Ga5Ru6Ta (space group #65) / r²SCAN / volume 13.9 Å³ per atom
Al2Mo4NbPt (space group #6) / GGA-PBEsol / volume 15.3 Å³ per atom
K4Se4Th (space group #2) / r²SCAN / volume 37.3 Å³ per atom
Pb3SSe2 (space group #11) / vdW-DF-C09 / volume 28.2 Å³ per atom
BiRu8SbY6 (space group #10) / PET-OMat-S (machine-learned potential) / volume 19.0 Å³ per atom
TaPtAl (space group F-43m) / PET-OMat-S (machine-learned potential) / volume 18.6 Å³ per atom
RhIr2Te6 (space group C2/m) / LDA / volume 23.6 Å³ per atom
AlCoCuTa (space group #99) / MACE-MPA-0 (machine-learned potential) / volume 13.4 Å³ per atom
Ni2SSe2Sn (space group #12) / SevenNet-l3i5 (machine-learned potential) / volume 19.6 Å³ per atom
ordered CdSe0.5Te0.5 (space group #129) / GGA-PBEsol / volume 24.6 Å³ per atom
AgAuS8V4 (space group #8) / PET-MAD-S 1.6 (machine-learned potential) / volume 19.2 Å³ per atom
AlBInP3 (space group #31) / PET-OMat-S (machine-learned potential) / volume 18.9 Å³ per atom
Cd3STe3Zn (space group #160) / GGA-PBEsol / volume 30.1 Å³ per atom
PdScSi (space group #187) / r2SCAN+SOC / volume 16.6 Å³ per atom
Cu2GeTe4Tl2 (space group #42) / MACE-MPA-0 (machine-learned potential) / volume 29.5 Å³ per atom
NiSc2Zn (space group #123) / GGA-PBEsol / volume 16.6 Å³ per atom
stishovite (O2Si) (space group #136) / MACE-MPA-0 (machine-learned potential) / volume 8.1 Å³ per atom [expt.: volume 7.75 Å³/atom (diffraction)]
Ag7Au2Cu (space group #6) / HISS / volume 17.1 Å³ per atom
O4TiV (space group #12) / GGA-PBEsol / volume 11.5 Å³ per atom
Te2Se (space group R3m) / r2SCAN+D3(BJ) / volume 30.9 Å³ per atom
KSScSe (space group #12) / GGA-PBEsol / volume 23.8 Å³ per atom
Mo2Se4Te4TiW (space group #8) / r2SCAN+D3(BJ) / volume 23.2 Å³ per atom
ordered GaSb0.5P0.5 (space group #26) / vdW-DF2 / volume 27.9 Å³ per atom
PdTaTe5 (space group #63) / r2SCAN+D3(BJ) / volume 27.8 Å³ per atom